* LaB$_{6}$ [#221]: SCAN (remark: doubtful) N(E) within ~0.4 eV of E$_{F}$ 0.126 states/eV per atom
* rutile VO$_{2}$, Cl replacing O, 1-in-16 replacement: DFT (PBE) (remark: doubtful: it includes the strain energy of another functional's geometry) substitution energy 2.56 eV
* MnCoSn$_{2}$(110) surface [#225], 6.7 Å slab: DFT (PBEsol) (remark: not the ground state) surface energy γ 0.50 J/m^2
* KSrCO$_{3}$F [#187], P replacing O, 1-in-18 replacement: HSE06@PBE calculated largest energy gap near the Fermi level 2.215 eV, calculated energy gap between occupied and unoccupied states 1.877 eV, M$_{tot}$ per cell 1 μB, highest spin magnetic moment among all atomic sites 0.291 μB; vs experiment: undoped KSrCO3F (P-6m2): optical gap 6.36 eV (single crystal, UV transmission cut-off wavelength)
* InGaAlAs$_{3}$(100) surface [#44], 6.2 Å slab: HSE06@PBE valence band maximum below the vacuum level 5.34 eV
* In3GaS4 [Pm]: PET-OMat-S+D3(BJ) (machine-learned potential) bulk modulus B 32 GPa
* Mo$_{3}$VS$_{8}$ [#44], Nb replacing Mo (site 2 of 2), 1-in-6 replacement: PBE+D3(BJ) cell parameter a 3.167 Å, b lattice parameter 23.74 Å, c-axis length 5.484 Å, mean distance between the dopant and its 6 nearest neighbours 2.428 Å, volume change per atom 1.182 %
* shandite-type Ni$_{3}$Pb$_{2}$Se$_{2}$, Ga replacing Pb (8-fold site), with 25% gallium: DFT (PBE) (remark: doubtful) N(E) within ~0.4 eV of E$_{F}$ 0.565 states/eV per atom, M$_{tot}$ per cell 0.016 μB, highest spin magnetic moment among all atomic sites 0.004 μB
* TiSi$_{2}$, film, in (001) orientation,, thickness ~8 Å, Nb replacing the outermost Ti atoms: PBE+SOC N(E) within ~0.2 eV of E$_{F}$ 0.766 states/eV per atom
* GaAlB$_{2}$N$_{4}$ [#8]: PET-OMat-S+D3(BJ) (machine-learned potential) volume per atom 8.3 Å^3/atom
* Ir$_{2}$PdCuB$_{2}$ [#9], neutral Ir on the B site (next to 1 Cu, 4 Ir and 2 Pd), 24 atoms per supercell: vdW-DF-cx N(E) within ~0.4 eV of E$_{F}$ 0.473 states/eV per atom
* TiTaW$_{2}$(010) surface [#35], 4.5 Å slab: DFT (PBE) N(E) within ~0.2 eV of E$_{F}$ 1.186 states/eV per atom